Calculated properties

According to PBEsol, B2 NiMn [Pm-3m] has a volume of 11.8 Å³/atom. Experimentally, it has a volume of 13.23 Å³/atom (diffraction).

According to PBE, TiWCo6 [P4/mmm] has a volume of 11.5 Å³/atom.

According to MACE-MPA-0+D3(BJ) (machine-learned potential), Ge$_3$Si$_3$N$_8$ [R3] has a volume of 10.5 Å³/atom.

At the PBEsol level, SmY [P6$_3$/mmc] (remark: not the ground state) shows a volume of 32.2 Å³/atom.

At the SCAN level, copper shows a volume of 11.4 Å³/atom. As measured, it has a volume of 11.81 Å³/atom (diffraction).

According to MACE-MPA-0 (machine-learned potential), Hf1 Mo1 Si6 Ta1 [P2] has a volume of 14.7 Å³/atom.

At the SevenNet-l3i5 (machine-learned potential) level, β-lithium metatitanate shows a volume of 9.1 Å³/atom. Measurements on Li2TiO3 (C2/c) find a volume of 8.86 Å³/atom (diffraction).

According to MACE-MPA-0+D3(BJ) (machine-learned potential), YGa2AlO6 [R3] has a volume of 10.4 Å³/atom.

According to MEAM (force field), Mn$_2$Fe$_3$Co$_3$ [Pmm2] has a volume of 11.7 Å³/atom.

According to PET-OMat-S (machine-learned potential), Hf$_3$ZrTi$_2$N$_6$ [P-1] (-1.6% equibiaxial strain in (001)) has a volume of 10.9 Å³/atom.

According to PBEsol, WNi3GeSi3 [Pm] has a volume of 12.9 Å³/atom.

According to r²SCAN, InGaAlN$_3$ [P3m1] has a volume of 12.4 Å³/atom.

At the PBE level, w-boron nitride (+0.75% equibiaxial strain in (0001)) shows a volume of 6.1 Å³/atom. As measured, unstrained BN (F-43m) has a volume of 5.91 Å³/atom (diffraction).

According to PBE, cubic barium titanium oxide (-2% equibiaxial strain in (001)) has a volume of 12.8 Å³/atom. In the lab, unstrained BaTiO3 (Pm-3m) shows a volume of 12.89 Å³/atom (diffraction).

At the r²SCAN level, B2 ScAl [Pm-3m] shows a volume of 19.2 Å³/atom.

At the LDA level, wurtzite MgTe [P63mc] (-1.2% biaxial strain in the (0001) plane) shows a volume of 32.7 Å³/atom. In experiments on unstrained MgTe (P63mc), the volume is 33.00 Å³/atom (diffraction).

According to BLYP, YSc$_2$N$_3$ [I4/mmm] (+0.8% equibiaxial strain in (001)) has a volume of 13.2 Å³/atom.

At the PET-OMat-S (machine-learned potential) level, Hf$_5$NbCN$_5$ [P3m1] (external pressure of 8 GPa) shows a volume of 11.4 Å³/atom.

According to r²SCAN, Sn$_2$SiGeO$_8$ [P1] (+0.8% equibiaxial strain in (010)) has a volume of 18.3 Å³/atom.

According to GFN1-xTB (tight binding), SnSi$_2$Ge$_3$ [Imm2] (uniaxial [001] strain of -0.5%) has a volume of 24.4 Å³/atom.

At the PBE+D3(BJ) level, AlB3N3P [Cm] shows a volume of 11.0 Å³/atom.

At the PBEsol level, CuAu-ordered InGaSb$_2$ (uniaxial [110] strain of -1%) shows a volume of 31.5 Å³/atom.

According to PBEsol, AuCu$_2$AsS$_4$ [P-42m] has a volume of 19.1 Å³/atom.

According to r2SCAN+D3(BJ)-ATM, In$_2$SeS [P3m1] (P3m1-ordered, unlike-pair fraction 33%) has a volume of 28.2 Å³/atom.

According to MACE-MPA-0 (machine-learned potential), HfSnO$_4$ [Cmmm] has a volume of 12.7 Å³/atom.

According to r²SCAN, YScInN$_3$ [P3m1] has a volume of 12.9 Å³/atom.

According to PBEsol, Mg$_3$Zn$_5$Te$_8$ [Pmm2] (Pmm2-ordered, unlike-pair fraction 54%) has a volume of 29.9 Å³/atom.

According to r²SCAN, PbCdSeTe [R3m] (uniaxial [0001] strain of -0.8%) has a volume of 28.6 Å³/atom.

At the MACE-MPA-0 (machine-learned potential) level, Cr2SeTe [Pmn21] shows a volume of 21.4 Å³/atom.

According to PBE, LaNi$_4$Sn$_2$ [I4/mcm] has a volume of 17.0 Å³/atom.

At the PBEsol level, AgSiF6 [P-1] shows a volume of 12.4 Å³/atom.

According to PBEsol, IrSn4 [Ccce] has a volume of 22.7 Å³/atom. When IrSn4 (I41/acd) is measured, the volume is 22.66 Å³/atom (diffraction).